Q: What does HSE12s give for Mg3Cd3SSe5 in P3m1, trigonal?
A: The calculated smallest direct gap is 2.153 eV.

Task: estimate the GW (G0W0@r2SCAN) result for MoCl6 in P-31m, trigonal (at 2 GPa).
Answer: calculated smallest direct gap 2.164 eV

Task: estimate the B3LYP result for MgCdHg2S4 in Pmm2, orthorhombic.
Answer: calculated smallest direct gap 1.940 eV

Task: estimate the PBEsol+D3 result for InGaZnO4 in R3m (+1.5% biaxial strain in the (10-10) plane).
Answer: calculated smallest direct gap 1.171 eV
Measurements on unstrained InGaZnO4 (R-3m) find a band gap of 3.27 eV (powder, optical gap).

Task: estimate the AK13 result for MgPb3S4 in C2/m.
Answer: calculated smallest direct gap 2.499 eV

Q: What does HSE06 give for 4H-SiC?
A: The calculated smallest direct gap is 4.413 eV and the hole effective mass m_h* harmonically averaged over directions is 0.583 m_e.
When it is measured, the hole mass is 1 m_e (4H, density-of-states). When SiC (3C, F-43m) is measured, the smallest direct gap is 6.0 eV (298 K).

Q: What does r2SCAN+rVV10 give for Ga6AlPSb6 in Imm2, orthorhombic?
A: The calculated smallest direct gap is 0.709 eV.

Q: What does r2SCAN give for NaGaP in C2/m, monoclinic?
A: The calculated smallest direct gap is 1.130 eV.

Q: What does HSE06 give for Sn2ZrO4 in P42/mbc, tetragonal (on the lattice of Sn2TiO4)?
A: The calculated smallest direct gap is 2.153 eV, the elastic modulus C11 is 96.41 GPa, the elastic modulus C12 is 106.5 GPa, the elastic modulus C13 is 54.23 GPa, the elastic modulus C33 is 225.7 GPa and the elastic modulus C44 is -4.84 GPa.

Task: estimate the HSE06 result for NaLa2TaO6 in P21/c (-1.5% biaxial strain in the (001) plane, other dimensions held).
Answer: calculated smallest direct gap 5.902 eV, strain-induced change in total energy 6.197 meV atom⁻¹ and average in-plane stress (tensile positive) -4.501 GPa

Q: What does r2SCAN0 give for Bi4Sc4Se8TeS3 in Pm, monoclinic (on the lattice of Bi4As4Se8TeS3)?
A: The calculated smallest direct gap is 2.026 eV.

Task: estimate the HSE06 result for β-SnSe in Cmcm, orthorhombic (-3% biaxial strain in the (001) plane).
Answer: calculated smallest direct gap 0.664 eV and hole effective mass m_h* harmonically averaged over directions 0.091 m_e
In experiments on unstrained SnSe (Pnma), the smallest direct gap is 1.3 eV (bulk). In experiments on unstrained SnSe (orthorhombic, Pnma), the hole mass is 0.15 m_e (density-of-states).